DFT results

At the hybrid DFT (HSE06) level, triclinic As2Fe3O8 (space group P-1) shows a theoretical VBM–CBM gap of 2.4 eV.

According to hybrid DFT (HSE06), rhombohedral Al4AsGa3P6 (space group R3m) has a theoretical minimum vertical band gap of 2.429 eV.

According to hybrid DFT (HSE06), rhombohedral Al5W (space group R32) (-1% biaxial strain in the (10-10) plane) has a N(E) within ~0.2 eV of EF of 0.250 states/eV per atom, a total energy per atom referenced to zero strain of 2.878 meV/atom and a mean in-plane stress (negative in compression) of -3.017 GPa.

According to hybrid DFT (HSE06), monoclinic As2Sc3Se (space group C2/m) (Immm order) has a theoretical VBM–CBM gap of 0.0 eV.

According to hybrid DFT (HSE06), rutile O2Sn (+1.6% uniaxial strain along [110], other dimensions held) has an avg. NN distance rNN of 2.063 angstrom, a shortest O nearest-neighbour distance of 2.057 angstrom and a maximum distance from O to its first-shell neighbors of 2.093 angstrom.

According to DFT-LDA, tetragonal O4RuSr2 (space group I4/mmm) (at 15 GPa) has a V/N of 12 Å³ per atom. Experiment gives O4RuSr2 (I4/mmm) at ambient pressure a volume of 13.60 Å³/atom (diffraction).

According to BEEF-vdW, tetragonal As2KORbSc2 (space group I4mm) has a V/N of 25 Å³ per atom.

At the DFT (r2SCAN) level, CrVO4-type InO4V (+3% biaxial strain in the (001) plane) shows a theoretical minimum vertical band gap of 3.552 eV.